First-principles data

CaHf2O5 [Cmcm], +1.5% biaxial strain in the (001) plane; DFT (LDA); volume: 14.2 Å3/atom
lanthanum lutetium oxide [P3m1], +2.4% biaxial strain in the (0001) plane; TPSS; volume: 14.8 Å3/atom
Cu$_{2}$CdTiTe$_{4}$ [I$\bar{4}$2m]; DFT (PBE); volume: 29.7 Å3/atom
Cu$_{6}$PtGa [P4/mmm], -2% biaxial strain in the (110) plane; MACE-MPA-0 (machine-learned potential); volume: 12.6 Å3/atom
ordered WGe$_{0.5}$Si$_{1.5}$ [Amm2], +3% biaxial strain in the (100) plane; DFT (PBEsol); volume: 14.4 Å3/atom
HgTe [F-43m]; DFT (PBEsol); volume: 34.7 Å3/atom [experimental value: volume 33.70 Å³/atom (diffraction)]
ordered Hf$_{0.75}$Zr$_{0.25}$O$_{2}$ [Pmm2], -2.4% biaxial strain in the (100) plane; DFT (PBE); volume: 11.0 Å3/atom
elemental tantalum [I4/mmm]; DFT (PBE); volume: 18.6 Å3/atom [experimental value: Ta (P-421m): volume 18.41 Å³/atom (diffraction)]
Cu4AlGa3O8 [P-3m1], -1.2% biaxial strain in the (0001) plane; DFT (PBE); volume: 10.9 Å3/atom
Li$_{2}$CuTlAs$_{2}$ [R3m], at 10 GPa; DFT (PBEsol); volume: 16.4 Å3/atom
ordered PtS$_{0.2}$Se$_{1.2}$Te$_{0.6}$ [P3m1], +0.5% biaxial strain in the (0001) plane; rev-vdW-DF2; volume: 21.6 Å3/atom
Hf4CN3 [C2/m], +1.5% biaxial strain in the (001) plane; CHGNet 0.3.0 (machine-learned potential); volume: 12.0 Å3/atom
GeCO$_{4}$ [P4/nbm]; DFT (PBE); volume: 7.9 Å3/atom
InGaS2 [P63mc], -1.5% biaxial strain in the (0001) plane; PBE+D3(BJ); volume: 23.3 Å3/atom
InGa2N3 [R3], -1.2% biaxial strain in the (0001) plane; SevenNet-0 (machine-learned potential); volume: 12.9 Å3/atom
Ti2Mo2C3 [R3m], +2% biaxial strain in the (0001) plane; DFT (PBE); volume: 11.8 Å3/atom
SnGe9Si2 [P3m1], -2.4% biaxial strain in the (0001) plane; GFN1-xTB (tight binding); volume: 23.8 Å3/atom
rock-salt PbTe [Fm-3m]; DFT (PBEsol); volume: 33.4 Å3/atom [experimental value: volume 33.36 Å³/atom (120 K, diffraction)]
Ge$_{5}$C$_{3}$ [Amm2], at 5 GPa; GFN1-xTB (tight binding) (remark: doubtful: it relaxed to a cell whose proportions differ from the given one's by over 8%); volume: 15.2 Å3/atom
Ga$_{4}$N$_{2}$PAs [I$\bar{4}$2m]; DFT (PBEsol); volume: 15.9 Å3/atom
W3MoSe8 [Pmm2], +3.6% uniaxial strain along [010]; PBE+D3(BJ); volume: 20.5 Å3/atom
magnesium monosulfide [P6$_{3}$mc], -3% biaxial strain in the (0001) plane; PET-MAD-S 1.6 (machine-learned potential); volume: 21.9 Å3/atom [experimental value: unstrained MgS (Fm-3m): volume 17.61 Å³/atom (diffraction)]
ordered PbHf$_{0.5}$Ti$_{0.5}$O$_{3}$ [I4mm], +2% biaxial strain in the (100) plane; DFT (r2SCAN); volume: 13.6 Å3/atom
α-disodium disulfide [P$\bar{6}$2m]; DFT (r2SCAN); volume: 22.0 Å3/atom [experimental value: NaS (R-3m): volume 26.23 Å³/atom (diffraction)]
wurtzite beryllium monoxide, +1.2% biaxial strain in the (0001) plane; DFT (PBE); volume: 7.2 Å3/atom [experimental value: unstrained BeO (P63mc): volume 6.90 Å³/atom (diffraction)]
TiCuAl [P3m1]; EAM (force field); volume: 15.7 Å3/atom
Y$_{3}$AlO$_{6}$ [Cm]; MACE-MPA-0 (machine-learned potential); volume: 13.6 Å3/atom
Ba$_{2}$GaTaO$_{6}$ [P4/mmm]; DFT (r2SCAN); volume: 13.3 Å3/atom
ordered Cd$_{0.5}$Zn$_{0.5}$SnO$_{3}$ [R3]; DFT (PBEsol); volume: 12.1 Å3/atom
CoTi [Pm$\bar{3}$m]; LAK; volume: 14.2 Å3/atom
Ge2Si5 [Cm], at 1 GPa; GFN1-xTB (tight binding); volume: 22.3 Å3/atom
Ga3Al5N8 [Cm]; MACE-MPA-0 (machine-learned potential); volume: 11.1 Å3/atom